Computed values

[r²SCAN] AlZnAsS [R3m, No. 160]: formation enthalpy = -0.80 eV/atom
[r²SCAN] C14 Mn2Ti, (10-11) facet: surface energy γ = 2.29 J/m^2
[r²SCAN] Zr2CoAl3 [R-3m], (02-21) surface: surface energy γ = 1.87 J/m^2
[HSE06] HoVO4 [I41/amd] (remark: 4f levels left out): calculated smallest valence-to-conduction band separation at the same k-point = 4.48 eV, calculated SOC-corrected band gap = 4.48 eV [experiment: band gap = 3.79 eV (optical absorption)]
[r²SCAN+rVV10, against HSE06's band edges] MgCd3Te4 [P-43m], Cu on Cd's site: acceptor level position above E_v = 0.75 eV, energy separation between the deepest defect level and the nearest band edge = 0.75 eV, defect emission peak energy = 1.06 eV, classical energy barrier to non-radiative capture at the defect = 1.48 eV
[an optimally tuned hybrid (PBE-based)] InZn2AgTe4 [I-4, No. 82]: optimally tuned short-range exact-exchange fraction = 32.1 %, mean-square spread of the Wannier orbital chosen for optimal tuning = 3.38 Å²
[HSE06] TiCuF6 [P-1, No. 2]: formation enthalpy = -2.94 eV/atom
[r²SCAN] NiNb [R-3m, No. 166] (remark: the magnetic order is undecided): total magnetic moment per atom = 0.13 μB/atom
[r²SCAN+rVV10] rock salt MgS: hydrogenic donor binding energy = 31.5 meV, hydrogenic donor radius = 16.2 angstrom, total (electronic + ionic) dielectric constant ε_0 for screening of a point charge = 14.0
[r²SCAN] Pd5Ti [Cmmm, No. 65]: bulk elastic modulus = 188 GPa
[r²SCAN] Ru3CoSc4 [I4/mmm, No. 139], (100) facet: electron work function = 3.93 eV
[r²SCAN+rVV10] PbCaO2 [Pmmn, No. 59]: volume per atom = 18.5 A^3/atom
[the study of doping limits (r²SCAN, against HSE06's band edges)] InCdAsTe [R3m, No. 160]: n-type Fermi-level pinning position below the conduction band edge = -0.982 eV
[r²SCAN] BiCd2AlO6 [R3]: formation enthalpy = -1.67 eV/atom
[r²SCAN] antiperovskite CdNi3C, (100) facet, spin-restricted: surface energy γ = 1.58 J/m^2
[r²SCAN+rVV10] Nd2S3 [Pnma] (remark: 4f moments left out): total magnetic moment per atom = 0.00 μB/atom